{"compound": "monoclinic Ta2VNb3C6", "space_group": "C2/m, monoclinic", "method": "PET-OMAD-S (machine-learned potential)", "mean atomic volume [Å^3/atom]": 10.7}
{"compound": "trigonal GaAlCO", "space_group": "P3m1, trigonal", "method": "DFT-PBEsol", "electronic DOS in a window of about ±0.2 eV centered on the Fermi energy [states/eV per atom]": 0.083, "GH [GPa]": 58.27, "VRH-averaged elastic modulus E [GPa]": 151.7, "C11 [GPa]": 286.3, "C12 [GPa]": 153.7, "C13 [GPa]": 95.83}
{"compound": "trigonal ordered Ga0.75Al0.25As", "space_group": "P3m1, trigonal", "method": "DFT-PBE", "mh* (harmonic average over directions) [m_0]": 0.088}
{"compound": "Ni8GeSi7", "space_group": "Cm", "method": "WC", "remark": "doubtful: it includes the strain energy of another functional's geometry", "formation energy per atom [eV atom⁻¹]": -0.53}
{"compound": "Si2GeO6", "space_group": "C222", "method": "HSE06@PBE", "theoretical min. direct gap [eV]": 6.711}
{"compound": "trigonal Mg2AsCl", "space_group": "P3m1, trigonal", "system": "-2.4% isotropic strain within the (0001) plane", "method": "PBE+D3(BJ)", "remark": "without LO-TO splitting", "highest optical phonon frequency at Γ [cm⁻¹]": 352}
{"compound": "anatase-type ZrO2", "lab value": "ZrO2 (P21/c): volume 11.73 Å³/atom (298 K, diffraction)", "method": "PET-OMat-S+D3(BJ) (machine-learned potential)", "mean atomic volume [Å^3/atom]": 14.4}
{"compound": "VBr3", "system": "sheet, +1% biaxial strain in its plane", "method": "DFT-PBEsol", "average nearest-neighbor distance ⟨dNN⟩ [angstrom]": 2.513, "thickness between the outermost atoms [angstrom]": 2.884, "minimum first-shell coordination distance d_min of V [angstrom]": 2.513, "d_max from V to its first coordination shell [angstrom]": 2.513}
{"compound": "hexagonal ReSSe", "space_group": "P-6m2, hexagonal", "method": "PBE+D3(BJ)", "formation energy per atom [eV atom⁻¹]": -0.23}
{"compound": "rhombohedral SrSnNCl", "space_group": "R3m, rhombohedral", "method": "r2SCAN+D3(BJ)", "theoretical min. direct gap [eV]": 1.928}
{"compound": "tetragonal Sn3Se2Te", "space_group": "I4/mmm, tetragonal", "system": "-2% isotropic strain within the (100) plane", "method": "PET-MAD-S 1.6 (machine-learned potential)", "mean atomic volume [Å^3/atom]": 28.5}
{"compound": "tetragonal HfTiZr2O8", "space_group": "I-42m, tetragonal", "system": "+2.25% isotropic strain within the (001) plane", "method": "PBEsol+U", "mean atomic volume [Å^3/atom]": 11.3}